YAG (Y3Al5O12) in Ia-3d by HSE06+D3 → calculated smallest direct gap 6.31 eV; vs measured: band gap 6.6 eV (garnet)
MgCu2-type ZrZn2 by revPBE+D3 → mean atomic volume 15.8 Å3/atom; vs measured: volume 16.86 Å³/atom (diffraction)
Ag2CrO4 in Pnma by BLYP (remark: it relaxed far from the starting structure) → unit-cell edge length a 10.703 Å, unit cell dimension b 7.114 Å, unit-cell edge length c 5.770 Å; vs measured: a = 10.065, b = 7.013, c = 5.538 Å (powder X-ray diffraction, on the paper's own axes)
C40 CrSi2 by MS2 → unit-cell edge length a 4.378 Å, unit-cell edge length c 6.294 Å; vs measured: a = 4.428, c = 6.369 Å (hexagonal CrSi2 type, 300 K)
ZnB12O14(OH)10 in P21/c, on the r2SCAN+rVV10 structure by B3LYP → calculated smallest direct gap 8.18 eV
monoclinic K3YF6 by SCAN → mean atomic volume 18.2 Å3/atom
Ba4Au3Ge20 in Pm-3n by RPBE → speed of sound for longitudinal waves 3.51 km s⁻¹, shear-wave speed 1.81 km s⁻¹, Debye temperature T_D 205 K; vs measured: Debye temperature 249 K (type-I clathrate, calorimetric, heat capacity)
schafarzikite (FeSb2O4) by vdW-DF-cx → mean atomic volume 14.8 Å3/atom; vs measured: volume 15.58 Å³/atom (diffraction)